Q: What does HSE06@PBE give for the (0 1 0) Al4P3As surface [Cm] (thickness t = 7.9 Å)?
A: The ionization potential is 6.1 eV.

Q: What does DFT (r2SCAN) give for the (1 1 0) CsCl-type CoFe surface (thickness t = 9.9 Å)?
A: The electronic density of states near the Fermi level (within about 0.2 eV) is 0.417 states/eV per atom, the near-E_F spin polarization is -32.85 % and the max. atomic spin moment m_s is 3.119 μ_B.

Task: estimate the DFT (PBE) result for In2PAs [I-42d].
Answer: lattice constant a 6.075 angstrom, lattice constant c 12.13 angstrom, density 4.976 g/cm3, mean nearest-neighbour distance 2.610 angstrom and minimum nearest-neighbour distance 2.590 angstrom

Q: What does DFT (PBE) give for the (11-20) Al2AsSb surface [R3m] (thickness t = 8.5 Å)?
A: The CBM depth below vacuum is 4.1 eV.

Q: What does DFT-LDA give for a neutral Mn vacancy (V_Mn) in Cu2Sb-type MnAlGe (24-site supercell)?
A: The electronic density of states near the Fermi level (within about 0.4 eV) is 0.484 states/eV per atom, the near-E_F spin polarization is -19.11 %, the total spin magnetic moment of the cell is 13.71 μ_B and the max. atomic spin moment m_s is 2.451 μ_B.

Task: estimate the DFT (PBE) result for ZrGeSi4N8 [Pm].
Answer: harmonic average of the effective mass of holes over crystal directions 1.321 mₑ

Task: estimate the DFT-LDA result for In2Al3P2As3 [R3m].
Answer: formation energy -0.4 eV atom⁻¹

Measurements on Ge (Fd-3m) find a = 5.66 Å (298 K) and a density of 5.323 g/cm³ (at STP).
Q: What does DFT-LDA give for Ge?
A: The lattice constant a is 5.631 angstrom, the density is 5.403 g/cm3, the mean nearest-neighbour distance is 2.438 angstrom and the shortest distance between non-H atoms is 2.438 angstrom.

Q: What does DFT (PBE) give for the (1 0 0) ZrFePdSi2 surface [I-4m2] (thickness t = 7.7 Å) (remark: doubtful)?
A: The mean nearest-neighbour distance is 2.403 angstrom, the z_max − z_min of the slab's atomic positions is 6.314 angstrom and the minimum nearest-neighbour distance is 2.245 angstrom.

Experimentally, Zn0.8Mg0.2O (alloy, Fm-3m) has a smallest direct gap of 4.73 eV (film, abstract says band gap).
Q: What does B3LYP give for MgZn4O5 [I4/mmm]?
A: The calculated minimum direct energy gap is 4.590 eV.

Task: estimate the HSE06@PBE result for the (1 1 0) zinc-blende SnC surface (7.2 Å layer with hydrogen surface passivation).
Answer: ionization potential 5.0 eV

Task: estimate the LDA (VWN) result for InGaSe2 [P63mc].
Answer: calculated bandgap energy 0.2 eV

Q: What does rSCAN give for a neutral N self-interstitial (N_i) in ScInAlN3 [P3m1] (24-atom cell, chemical potentials of the pure elements) (remark: doubtful: it includes the strain energy of another functional's geometry)?
A: The defect formation enthalpy ΔH_f is 3.3 eV.

Q: What does DFT-LDA give for the (0 1 0) CaSn surface [Cmcm] (thickness t = 5.7 Å)?
A: The vacuum work function is 2.7 eV.

Task: estimate the hybrid DFT (HSE06) result for a sheet of WSSe [R3m] (1 layer) (remark: doubtful).
Answer: ionization potential 6.2 eV

Q: What does DFT (PBEsol) give for the (10-10) hexagonal BaCl2 surface (thickness t = 20.8 Å)?
A: The E_surf is 0.3 J m⁻².